First-principles data

* Ba<sub>2</sub>CuFeO<sub>3</sub>S in P4/nmm, #129, (100) plane strained biaxially by -1.2%: r²SCAN c-axis length 16.31 angstrom, D<sub>calc</sub> 6.012 g/cm^3, mean nearest-neighbor separation 2.246 angstrom, shortest O–neighbor distance in the first coordination shell 1.888 angstrom, maximum distance from O to its first-shell neighbors 2.050 angstrom, relative change in the (100) interplanar spacing 1.056 %
* CaLiGa<sub>3</sub> in I-4m2, #119, -4.5% [100] uniaxial strain: r²SCAN c-axis length 11.19 angstrom, D<sub>calc</sub> 4.487 g/cm^3, mean nearest-neighbor separation 2.653 angstrom, shortest Ga–neighbor distance in the first coordination shell 2.496 angstrom, maximum distance from Ga to its first-shell neighbors 2.601 angstrom, average lateral strain 1.251 %
* MoRh<sub>6</sub>Ga in P4/mmm, #123, +1.2% [100] uniaxial strain: r²SCAN c-axis length 3.785 angstrom, D<sub>calc</sub> 11.64 g/cm^3, mean nearest-neighbor separation 2.681 angstrom, shortest Rh–neighbor distance in the first coordination shell 2.669 angstrom, maximum distance from Rh to its first-shell neighbors 2.774 angstrom, average lateral strain -0.300 %
* RbGeCl<sub>3</sub> in R-3, #148: HSE06 c-axis length 21.15 angstrom, D<sub>calc</sub> 2.236 g/cm^3, mean nearest-neighbor separation 2.547 angstrom, shortest interatomic distance involving Rb 3.292 angstrom
* Zr<sub>2</sub>Pd<sub>2</sub>InP in I-42d, #122, (100) plane strained biaxially by +1.5%: r²SCAN c-axis length 12.70 angstrom, D<sub>calc</sub> 7.441 g/cm^3, mean nearest-neighbor separation 2.661 angstrom, shortest Pd–neighbor distance in the first coordination shell 2.626 angstrom, maximum distance from Pd to its first-shell neighbors 2.774 angstrom, relative change in the (100) interplanar spacing -1.589 %
* YbFe<sub>2</sub>Ge<sub>2</sub> in I4/mmm, #139, (001)-layered antiferromagnetic order: r²SCAN (remark: doubtful) c-axis length 10.97 angstrom; vs measured: YbFe2Ge2 (CeAl2Ga2 type, I4/mmm): a = 3.924, c = 10.503 Å
* BaMgCu<sub>2</sub>P<sub>2</sub> in P-3m1, #164, (10-10) plane strained biaxially by -3%: r²SCAN c-axis length 7.593 angstrom, D<sub>calc</sub> 5.392 g/cm^3, mean nearest-neighbor separation 2.540 angstrom, shortest Cu–neighbor distance in the first coordination shell 2.349 angstrom, maximum distance from Cu to its first-shell neighbors 2.397 angstrom, relative change in the (10-10) interplanar spacing 2.430 %
* ZrS in P4/nmm, #129, +2% [100] uniaxial strain: r²SCAN c-axis length 5.551 angstrom, D<sub>calc</sub> 5.665 g/cm^3, mean nearest-neighbor separation 2.628 angstrom, shortest Zr–neighbor distance in the first coordination shell 2.628 angstrom, maximum distance from Zr to its first-shell neighbors 2.865 angstrom, average lateral strain -0.794 %; vs measured: unstrained ZrS (P4/nmm): a = 3.55, c = 6.31 Å (diffraction)
* MgTaAu<sub>6</sub> in P4/mmm, #123, (100) plane strained biaxially by +1.2%: r²SCAN c-axis length 8.486 angstrom, D<sub>calc</sub> 16.35 g/cm^3, mean nearest-neighbor separation 2.882 angstrom, shortest Au–neighbor distance in the first coordination shell 2.882 angstrom, maximum distance from Au to its first-shell neighbors 2.998 angstrom, relative change in the (100) interplanar spacing -2.057 %
* Fe6CdSi in R-3m, no spin: GGA-PBEsol (remark: doubtful) c-axis length 20.50 angstrom
* Cu2Sb-type MnAlGe in P4/nmm, -1% uniaxial strain along [100]: GGA-PBEsol c-axis length 5.834 angstrom, D<sub>calc</sub> 5.966 g/cm^3, mean nearest-neighbor separation 2.499 angstrom, shortest Ge–neighbor distance in the first coordination shell 2.489 angstrom, maximum distance from Ge to its first-shell neighbors 2.718 angstrom, average lateral strain 0.357 %; vs measured: unstrained MnAlGe (P4/nmm): c = 5.933 Å; unstrained MnAlGe (tetragonal, P4/nmm): density 5.65 g/cm³
* LaYO<sub>3</sub> in R-3, #148, (11-20) plane strained biaxially by -1.5%: HSE06 c-axis length 15.31 angstrom, D<sub>calc</sub> 5.836 g/cm^3, mean nearest-neighbor separation 2.263 angstrom, shortest Y–neighbor distance in the first coordination shell 2.234 angstrom, maximum distance from Y to its first-shell neighbors 2.339 angstrom, relative change in the (11-20) interplanar spacing 1.315 %
* MoRu<sub>2</sub>Ni in P4/mmm, #123, +0.8% [100] uniaxial strain: r²SCAN c-axis length 3.639 angstrom, D<sub>calc</sub> 11.13 g/cm^3, mean nearest-neighbor separation 2.633 angstrom, shortest Mo–neighbor distance in the first coordination shell 2.633 angstrom, maximum distance from Mo to its first-shell neighbors 2.704 angstrom, average lateral strain -0.253 %
* Sn<sub>3</sub>Ti<sub>2</sub>Se<sub>7</sub>Te<sub>3</sub> in P3m1, #156: r2SCAN+rVV10 (remark: doubtful: two programs disagree under rev-vdW-DF2) c-axis length 31.87 angstrom
* Ca<sub>3</sub>Cu<sub>2</sub>O<sub>4</sub>Cl<sub>2</sub> in I4/mmm, #139, (100) plane strained biaxially by +2%: r²SCAN c-axis length 21.86 angstrom, D<sub>calc</sub> 3.890 g/cm^3, mean nearest-neighbor separation 2.233 angstrom, shortest O–neighbor distance in the first coordination shell 1.903 angstrom, maximum distance from O to its first-shell neighbors 1.963 angstrom, relative change in the (100) interplanar spacing -1.119 %; vs measured: unstrained Ca3Cu2O4Cl2 (I4/mmm): a = 3.861, c = 21.349 Å (powder X-ray diffraction)
* wurtzite MnTe in P6<sub>3</sub>mc, #186, (10-10) plane strained biaxially by +2%: GGA-PBEsol (remark: not the ground state) c-axis length 7.360 angstrom, D<sub>calc</sub> 4.873 g/cm^3, mean nearest-neighbor separation 2.716 angstrom, shortest Te–neighbor distance in the first coordination shell 2.716 angstrom, maximum distance from Te to its first-shell neighbors 2.734 angstrom, relative change in the (10-10) interplanar spacing -2.358 %; vs measured: unstrained MnTe (hexagonal, P63/mmc): density 6.2 g/cm³; unstrained MnTe (wurtzite, P63mc): a = 4.48, c = 7.32 Å (298 K)
* Nb<sub>2</sub>Sn<sub>3</sub>Te<sub>10</sub> in P-3m1, #164: r2SCAN+rVV10 (remark: doubtful: two programs disagree under rev-vdW-DF2) c-axis length 33.69 angstrom
* TiCoSi in P-62m, #189, (10-10) plane strained biaxially by -4.5%: r²SCAN c-axis length 3.537 angstrom, D<sub>calc</sub> 6.182 g/cm^3, mean nearest-neighbor separation 2.332 angstrom, shortest Ti–neighbor distance in the first coordination shell 2.485 angstrom, maximum distance from Ti to its first-shell neighbors 3.201 angstrom, relative change in the (10-10) interplanar spacing 4.092 %
* C14 TaCo<sub>2</sub> in P6<sub>3</sub>/mmc, #194, (10-10) plane strained biaxially by +1.2%: r²SCAN c-axis length 7.799 angstrom, D<sub>calc</sub> 13.20 g/cm^3, mean nearest-neighbor separation 2.479 angstrom, shortest Co–neighbor distance in the first coordination shell 2.338 angstrom, maximum distance from Co to its first-shell neighbors 2.387 angstrom, relative change in the (10-10) interplanar spacing -0.901 %; vs measured: unstrained TaCo2 (α, MgZn2 type, P63/mmc): a = 4.797, c = 7.827 Å (X-ray diffraction), density 12.73 g/cm³ (X-ray density, X-ray diffraction)
* CsCuF<sub>6</sub> in R-3, #148: HSE06 c-axis length 7.970 angstrom, D<sub>calc</sub> 3.595 g/cm^3, mean nearest-neighbor separation 1.932 angstrom
* Zr2Ni12Si7 in P-3, -2.4% biaxial strain in the (11-20) plane: r²SCAN c-axis length 3.460 angstrom, D<sub>calc</sub> 7.183 g/cm^3, mean nearest-neighbor separation 2.296 angstrom, shortest Ni–neighbor distance in the first coordination shell 2.219 angstrom, maximum distance from Ni to its first-shell neighbors 2.760 angstrom, relative change in the (11-20) interplanar spacing 2.449 %
* NiCu4Al2 in R-3m, +2.4% uniaxial strain along [11-20]: r²SCAN c-axis length 42.06 angstrom, D<sub>calc</sub> 7.083 g/cm^3, mean nearest-neighbor separation 2.495 angstrom, shortest Al–neighbor distance in the first coordination shell 2.468 angstrom, maximum distance from Al to its first-shell neighbors 2.712 angstrom, average lateral strain -0.850 %
* In<sub>3</sub>Bi<sub>3</sub>Se<sub>7</sub>S in R3m, #160, (11-20) plane strained biaxially by +1.5%: r²SCAN c-axis length 20.73 angstrom, D<sub>calc</sub> 6.069 g/cm^3, mean nearest-neighbor separation 2.739 angstrom, shortest Se–neighbor distance in the first coordination shell 2.687 angstrom, maximum distance from Se to its first-shell neighbors 3.003 angstrom
* Ga3Se2S in P3m1, +0.75% biaxial strain in the (0001) plane: HSE06+D3 (remark: doubtful: the cell may not be fully relaxed) c-axis length 23.86 angstrom, D<sub>calc</sub> 4.609 g/cm^3, relative change in the (0001) interplanar spacing -1.618 %
* wurtzite ZnO, (10-10) plane strained biaxially by -1.2%: HSE06 c-axis length 5.173 angstrom, D<sub>calc</sub> 5.678 g/cm^3, mean nearest-neighbor separation 1.976 angstrom, shortest O–neighbor distance in the first coordination shell 1.976 angstrom, maximum distance from O to its first-shell neighbors 1.985 angstrom, relative change in the (10-10) interplanar spacing 1.295 %; vs measured: unstrained ZnO (P63mc): a = 3.25, c = 5.2 Å, density 5.61 g/cm³ (bulk)
* Fe<sub>3</sub>B in I-42m, #121, (100) plane strained biaxially by -3.6%: GGA-PBEsol c-axis length 3.995 angstrom, D<sub>calc</sub> 8.354 g/cm^3, mean nearest-neighbor separation 2.079 angstrom, shortest Fe–neighbor distance in the first coordination shell 2.068 angstrom, maximum distance from Fe to its first-shell neighbors 2.852 angstrom, relative change in the (100) interplanar spacing 3.633 %; vs measured: unstrained Fe3B (tetragonal, I-4): density 7.3 g/cm³
* Sn4PbSe5 in I4/m, +2.4% uniaxial strain along [100]: r²SCAN c-axis length 6.041 angstrom, D<sub>calc</sub> 6.350 g/cm^3, mean nearest-neighbor separation 2.997 angstrom, shortest Sn–neighbor distance in the first coordination shell 2.975 angstrom, maximum distance from Sn to its first-shell neighbors 3.093 angstrom, average lateral strain -0.467 %
* nickeline (NiAs), (10-10) plane strained biaxially by +3%: r²SCAN c-axis length 5.159 angstrom, D<sub>calc</sub> 7.655 g/cm^3, mean nearest-neighbor separation 2.432 angstrom, shortest As–neighbor distance in the first coordination shell 2.432 angstrom, maximum distance from As to its first-shell neighbors 2.457 angstrom, relative change in the (10-10) interplanar spacing -2.897 %; vs measured: unstrained NiAs (NiAs type (B8), P63/mmc): a = 3.62, c = 5.05 Å; unstrained NiAs (niccolite, P63/mmc): density 7.57 g/cm³ (273 K)
* WSiC<sub>2</sub> in R3m, #160, +1.6% [1-100] uniaxial strain: r²SCAN c-axis length 16.72 angstrom, D<sub>calc</sub> 8.345 g/cm^3, mean nearest-neighbor separation 1.935 angstrom, shortest Si–neighbor distance in the first coordination shell 1.876 angstrom, maximum distance from Si to its first-shell neighbors 1.958 angstrom, average lateral strain -0.376 %
* NiPbH<sub>6</sub> in R-3m, #166, (10-10) plane strained biaxially by -2.4%: HSE06 c-axis length 11.54 angstrom, D<sub>calc</sub> 6.391 g/cm^3, mean nearest-neighbor separation 1.615 angstrom, shortest Ni–neighbor distance in the first coordination shell 1.486 angstrom, maximum distance from Ni to its first-shell neighbors 1.486 angstrom, relative change in the (10-10) interplanar spacing 1.623 %
* Ba<sub>2</sub>GaNbO<sub>6</sub> in P4/mmm, #123, -1.6% [100] uniaxial strain: HSE06 c-axis length 8.226 angstrom, D<sub>calc</sub> 6.763 g/cm^3, mean nearest-neighbor separation 2.124 angstrom, shortest Ba–neighbor distance in the first coordination shell 2.718 angstrom, maximum distance from Ba to its first-shell neighbors 3.016 angstrom, average lateral strain 0.499 %
* TlPtBiO<sub>6</sub> in P312, #149, (10-10) plane strained biaxially by -0.8%: r²SCAN c-axis length 4.626 angstrom, D<sub>calc</sub> 9.902 g/cm^3, mean nearest-neighbor separation 2.045 angstrom, shortest Bi–neighbor distance in the first coordination shell 2.125 angstrom, maximum distance from Bi to its first-shell neighbors 2.133 angstrom, relative change in the (10-10) interplanar spacing 0.717 %